We ran GGA-PBEsol on Nb2ZrPdSi4 in Pm (on the lattice of Nb2TiPdSi4) and found that its density of states within about 0.2 eV of the Fermi level is 0.370 states/eV per atom.

We ran GGA-PBE on In2GaAlN4 in P3m1 (+0.5% biaxial strain in the (11-20) plane) and found that its lattice constant a is 3.377 Å, its lattice constant c is 11.12 Å, its density is 5.808 g/cm³, its mean distance to the nearest neighbour is 1.996 Å, its shortest distance from In to its first shell of neighbours is 2.124 Å and its longest distance from In to its first shell of neighbours is 2.214 Å.

When Sr2NbTiO6 in P4/mmm, tetragonal is calculated with MACE-MPA-0 (machine-learned potential), the shear modulus (Hill average) is 90.19 GPa, the Young's modulus (Hill average) is 230.5 GPa, the elastic constant C11 is 331.1 GPa, the elastic constant C12 is 92.76 GPa, the elastic constant C13 is 97.53 GPa and the elastic constant C33 is 318.8 GPa.

We ran GGA-PBE on zinc-blende indium(III) phosphide (uniaxial strain ε = -3% along [110]) and found that its calculated band gap is 0.35 eV. As measured, unstrained InP (zincblende, F-43m) has a band gap of 1.34 eV (300 K).

When TaW3Mo3 in Cm, monoclinic (+0.5% isotropic strain within the (001) plane) is calculated with GGA-PBE, the longest distance from Mo to its first shell of neighbours is 3.253 Å and the strain normal to the (001) plane is -0.421 %.

We ran MACE-MPA-0+D3(BJ) (machine-learned potential) on ordered GaTe0.25Se0.5S0.25 in P3m1, trigonal and found that its shear modulus (Hill average) is 18.47 GPa, its Young's modulus (Hill average) is 46.62 GPa, its elastic constant C11 is 71.82 GPa, its elastic constant C12 is 20.99 GPa, its elastic constant C13 is 15.06 GPa and its elastic constant C33 is 52.91 GPa.

When orthorhombic barium titanium oxide is calculated with WC, the calculated band gap is 2.28 eV. As measured, BaTiO3 (P4mm) has a band gap of 3.2 eV.

We ran SevenNet-l3i5 (machine-learned potential) on Pb3ZrTi2O9 in Pmm2, orthorhombic (-1% isotropic strain within the (001) plane) (remark: doubtful: it relaxed to a cell whose proportions differ from the given one's by over 8%) and found that its energy relative to the unstrained cell is 0.894 meV/atom and its mean in-plane stress, positive in tension is -1.024 GPa.

We ran DFT-LDA on ordered GeS0.5Te0.5 in Cm, monoclinic (-2.25% isotropic strain within the (100) plane) and found that its energy relative to the unstrained cell is 8.160 meV/atom and its mean in-plane stress, positive in tension is -2.604 GPa.

When K2BiSbTe4 in C2/m is calculated with DFT-LDA, the calculated smallest direct gap is 1.198 eV.

We ran GGA-PBE on ErNi6Ge4 in P-6m2 and found that its volume is 13.7 Å³ per atom.

When RbNaCrO3 in Cmcm is calculated with PBE+U, the lattice constant a is 5.915 Å, the lattice constant b is 10.97 Å and the lattice constant c is 5.583 Å.